First-principles data

compound, symmetry, case, functional, remark, result, experiment
Rb3KHg2O4, Amm2, -, MACE-MPA-0 (machine-learned potential), -, atomic volume 25.0 Å^3/atom, -
rhombohedral ZrSiC2(11-20) slab, No. 160, thickness t = 8.2 Å, DFT (PBE), -, calculated minimum vertical band gap 0.824 eV, -
Mg3TeO6, R-3, "N substituting for O (site 1 of 2), 1 in 24", DFT (PBEsol), -, cell length a 8.647 Å; c-axis lattice parameter 10.36 Å; mean dopant-site bond length (CN = 4) 2.111 Å; change in cell volume per atom 0.756 %, -
triclinic NbTa2VSe8, No. 2, -, hybrid DFT (HSE06), not the ground state, net spin moment 0.28 Bohr magnetons per atom, -
monoclinic bismuth vanadium tetraoxide, -, "lead-on-bismuth substitution, site fraction 1/4", DFT (r2SCAN), -, cell length a 7.253 Å; cell length b 11.62 Å; c-axis lattice parameter 5.130 Å; mean dopant-site bond length (CN = 8) 2.477 Å; change in cell volume per atom -0.011 %, -
rhombohedral Pb5S4Se(11-20) slab, No. 166, thickness t = 6.3 Å, DFT-LDA, doubtful: it includes the strain energy of another functional's geometry, surface formation energy 0.79 J/m^2, -
monoclinic Hf2ZrTiO8, No. 8, -, DFT (PBE), -, cell length a 11.14 Å; cell length b 3.974 Å; c-axis lattice parameter 7.912 Å, -
Ag5Pb2O6, P-31m, "Na substituting for Ag (3-fold site), 1 in 10", DFT (PBEsol), -, N(E) within ~0.4 eV of E_F 0.108 states/eV per atom, -
orthorhombic barium zirconium oxide (BaZrO3), No. 74, -, DFT (PBE), -, enthalpy of formation -3.29 eV atom⁻¹, "BaZrO3 (cubic perovskite, Pm-3m): formation enthalpy -1780 kJ/mol, or -3.68 eV/atom (powder, 298.15 K, emf third-law analysis combined with binary oxide data)"
β-platinous iodide(010) slab, -, thickness t = 8.5 Å, DFT (PBEsol), -, conduction band minimum below the vacuum level 4.93 eV, -
rhombohedral InAlO3, No. 167, -, DFT (PBEsol), -, electron band mass 0.26 m₀, -
tetragonal tantalum disilicide (TaSi2), No. 139, "(001) surface plane, thickness t = 8.2 Å", DFT (PBEsol), -, N(E) within ~0.2 eV of E_F 0.383 states/eV per atom, -